First-principles data

compound, symmetry, system, method, result, expt.
tetragonal TmTaOs2, P4/mmm, -, r2SCAN, bulk modulus 211 GPa, -
orthorhombic Sr2Ni3Ge5, Ibam, "(010) facet, NM calculation", r2SCAN, surface energy 0.83 J/m2, -
monoclinic ZrSi2O6, C2/c, (110) facet, r2SCAN, surface energy 1.46 J/m2, -
Zn2V4O9, C2/c, -, r²SCAN+U, formation energy -2.27 eV/atom, -
orthorhombic Y3WO7, C222_1, -, r2SCAN, formation energy -3.40 eV/atom, -
CdIn4I6, P4/mnc, -, HSE06, "complexity factor of the electrons in HSE06 0.9; electron mass in HSE06, in the lightest direction 0.28 mₑ; electron mass in HSE06, in the heaviest direction 0.35 mₑ; least vertical distance from the electrons' band to the next, near its edge, in HSE06 0.38 eV; assured complexity factor of the electrons in HSE06 0.9; assured density-of-states mass of the electrons in HSE06 0.31 mₑ", -
Cu2HfIn, Fm-3m, (110) surface, r2SCAN, surface energy 1.57 J/m2, -
chalcopyrite BeSnAs2, -, -, HSEsol, magnetic moment 0.00 μB/atom, -
monoclinic Li3Ca2SbO6, C2/m, -, a fit to the RPA's screening (on r²SCAN's bands), inverse range of the screening 1.40 Å⁻¹, -
Bi2O3, Pccn, -, HSE06, formation energy -1.11 eV/atom, Bi2O3 (P21/c): formation enthalpy = -573.9 kJ/mol
tetragonal AgMg2AlTe4, I-4, "bands: hse06, direction: fastest, kelvin: 300, field: 20, length: 50", ensemble Monte Carlo (on r²SCAN's valleys corrected by HSE06), mean velocity of electrons over their first 50 nm at 20 kV/cm 0.87 10⁷ cm/s; electron mobility along the field by Monte Carlo 700 cm²/(V s), -
ZrOTe, P4/nmm, carriers: holes, "HSE06 without spin-orbit coupling, averaged at 300 K, over all directions", mean hole mass in HSE06 without spin-orbit coupling 0.43 mₑ, -
ScAg2In, Fm-3m, -, r2SCAN, formation energy -0.34 eV/atom, -
monoclinic Ba3Cd2Sb4, C2/m, -, r2SCAN, volume 35.5 Å³/atom, "volume = 34.31 Å³/atom (120 K, diffraction)"
rhombohedral Fe8Ga, R-3, -, r2SCAN, ratio of the second-greatest to the greatest of the three principal plasma energies 1; share of sunlight that a flat surface absorbs 38 %; transmittance of daylight through a film 200 nm thick 0.00 %; plasmonic quality −ε1/ε2 at 555 nm 0.16; reflectance at 555 nm 55 %; contrast of the reflectance between polarisations at 555 nm 3 points, -
monoclinic RbScP4O12, C2/c, -, r²SCAN+rVV10, formation energy -2.63 eV/atom, -
hexagonal La10Si8O3, P6/mmm, -, r2SCAN, bulk modulus 84 GPa, -
cubic Ti3MoN4, Pm-3m, -, r2SCAN, density 6.37 g/cm³; energy above competing phases 95 meV/atom; cohesive energy 6.35 eV/atom; states at Fermi level 0.56 per eV per atom, -
orthorhombic Ba3Ag4Au4, Immm, (107) facet, r2SCAN, surface energy 0.61 J/m2, -
K2CN2, C2/m, -, HSE06, calculated band gap 4.67 eV, -
CaMn6SiO12, I41/acd, -, r²SCAN+U, largest atomic moment 3.43 μB; magnetisation 1.31 T; lead of parallel spins over the best other order 19 meV per magnetic atom, -
CsCl-type ScRh, -, (221) facet, r2SCAN, work function 3.41 eV, -
cubic AlV2O4, Fd-3m, -, r2SCAN, volume 10.0 Å³/atom, volume = 9.82 Å³/atom (diffraction)
monoclinic MgAl10O16, Cm, temperature: 300, r2SCAN, lattice thermal conductivity in r2SCAN at 300 K in the best direction 25.54 W/(m K); mean lattice thermal conductivity with one isotope of each element at 300 K by the Boltzmann equation in r2SCAN 22.96 W/(m K); share of the heat-carrying phonons' scattering that is by four-phonon collisions at 300 K by the Boltzmann equation in r2SCAN 2.2 %; free path beyond which half of the heat is carried at 300 K by the Boltzmann equation in r2SCAN 118.7 nm; lattice thermal conductivity along a at 300 K by the Boltzmann equation in r2SCAN 24.11 W/(m K); lattice thermal conductivity along b at 300 K by the Boltzmann equation in r2SCAN 24.52 W/(m K), -
tetragonal CsZn4P3, P4/mmm, -, r²SCAN+rVV10, lattice thermal conductivity along a at 300 K by the Boltzmann equation in r2SCAN 3.01 W/(m K); lattice thermal conductivity along b at 300 K by the Boltzmann equation in r2SCAN 3.01 W/(m K); lattice thermal conductivity along c at 300 K by the Boltzmann equation in r2SCAN 1.29 W/(m K); free path beyond which half of the heat is carried at 300 K by the Boltzmann equation in r2SCAN 15.8 nm; mean lattice thermal conductivity with one isotope of each element at 300 K by the Boltzmann equation in r2SCAN 2.46 W/(m K); share of the heat-carrying phonons' scattering that is by four-phonon collisions at 300 K by the Boltzmann equation in r2SCAN 13.6 %, -
hexagonal ScAlSi, P-62m, (30-32) facet, r2SCAN, surface energy 1.25 J/m2, -
YMg30NiO32, P4/mmm, -, r²SCAN+U, formation energy -2.97 eV/atom, -
orthorhombic Ag2SnTe2S, Cmc2_1, -, r²SCAN+rVV10, density 5.80 g/cm³; energy above competing phases 70 meV/atom; cohesive energy 3.12 eV/atom, -
cubic V6GeSi, Pm-3, (211) facet, r2SCAN, surface energy 2.37 J/m2, -
CsCl-type RhIn, -, -, r2SCAN, volume 16.4 Å³/atom, volume = 16.32 Å³/atom (diffraction)
monoclinic Y2W2O9, P2_1/c, (011) facet, r2SCAN, surface energy 0.96 J/m2, -
SbS, C2/m, -, optB86b-vdW, calculated band gap 0.00 eV, -